crystal; symmetry; system; measured; functional; remark; result
Hf4PdGa; P4/mcc, tetragonal; Ni_Pd, 1 in every 4 substituted; -; DFT-r2SCAN; -; density of electronic states g(E) within roughly 0.4 eV on either side of the Fermi level 0.984 states/eV per atom
Si2CGe; Pm, monoclinic; neutral Vac_Si (site 3 of 8), supercell of 32 atoms; -; HSE12s; -; density of electronic states g(E) within roughly 0.4 eV on either side of the Fermi level 0.157 states/eV per atom
Sc4BBi2; I4/mmm, tetragonal; Sn_Bi, 1 in every 10 substituted; -; DFT-HSE06; -; density of electronic states g(E) within roughly 0.4 eV on either side of the Fermi level 0.468 states/eV per atom
BaPdP; P-6m2, hexagonal; neutral Vac_P, supercell of 24 atoms; -; r2SCAN+SOC; doubtful; density of electronic states g(E) within roughly 0.4 eV on either side of the Fermi level 0.405 states/eV per atom
beta-Nb2C; -; Sc_Nb, 1 in every 18 substituted; -; DFT (LDA); -; density of electronic states g(E) within roughly 0.4 eV on either side of the Fermi level 0.564 states/eV per atom
U2PN2; P-3m1, trigonal; -; ordered moment 1.7 μB (for U, 4 K, neutron diffraction); BEEF-vdW; -; "density of electronic states g(E) within roughly 0.4 eV on either side of the Fermi level 1.500 states/eV per atom; spin polarisation near the Fermi level 71.53 %; max. atomic spin moment ms 1.456 μB"
Zr2AgAl; P4/mmm, tetragonal; neutral Vac_Al, supercell of 32 atoms; -; r2SCAN+D3(BJ)-ATM; -; density of electronic states g(E) within roughly 0.4 eV on either side of the Fermi level 0.766 states/eV per atom
Hf2Ge; I4/mcm, tetragonal; Au_Hf, 1 in every 16 substituted; -; r2SCAN+SOC; -; density of electronic states g(E) within roughly 0.4 eV on either side of the Fermi level 0.508 states/eV per atom